Simulation summary

According to DFT (PBEsol), KYS2 in R-3m has a calculated smallest direct gap of 2.947 eV.
In experiments on Sc2O3 (bixbyite, Ia-3), the band gap is 6.3 eV. According to GW (G0W0@PBEsol), Sc2O3 in R-3c has a calculated smallest direct gap of 6.598 eV.
At the HSE06@PBE level, KSrI3 in P4/mbm shows a calculated smallest direct gap of 4.344 eV.
According to DFT (PBEsol), Ti2N2S in Cmc2_1 has a calculated smallest direct gap of 1.394 eV.
According to HSE06@PBE, ZrNF in F-43m (-1% uniaxial strain along [001]) has a calculated smallest direct gap of 5.456 eV.
According to PBE0@PBE, ordered Mg0.5Cd0.5Se in R3m has a calculated smallest direct gap of 2.740 eV.
According to HSEsol, TiSi2O6 in C2 has a calculated smallest direct gap of 5.967 eV.
At the DFT-LDA level, WMo3Se2Te6 in P3m1 shows a calculated smallest direct gap of 0.889 eV.
In experiments on TiO2 (anatase, I41/amd), the smallest direct gap is 3.98 eV (experiment quoted from earlier work). According to HSE06 hybrid DFT, TiO2(B) has a calculated smallest direct gap of 4.498 eV.
At the DFT (PBEsol) level, LaScBiAlO6 in R3 shows a calculated smallest direct gap of 2.546 eV.
According to PBE0@PBE, GeF2 in Pnma (+3% biaxial strain in the (010) plane, other dimensions held) has a calculated smallest direct gap of 6.342 eV.
According to SCAN, MgZnHgTe3 in Imm2 has a calculated smallest direct gap of 0.835 eV.
At the GW (G0W0@PBEsol) level, zinc blende HfC (remark: doubtful: the step to a band edge, which was taken from another method's bands, may not hold here) shows a calculated smallest direct gap of 0.654 eV.
At the HSE06@PBE level, ordered Ga0.5Al0.5N in P3m1 (+0.5% uniaxial strain along [1-100]) shows a calculated smallest direct gap of 4.185 eV.
According to B3LYP, GeSn2N4 in P2_1/m (+3% uniaxial strain along [001]) has a calculated smallest direct gap of 2.120 eV.
As measured, Ag2Se (orthorhombic, P212121) has a band gap of 0.15 eV. According to HSE06@PBE, Ag2Se in Pn-3m has a calculated smallest direct gap of 2.607 eV.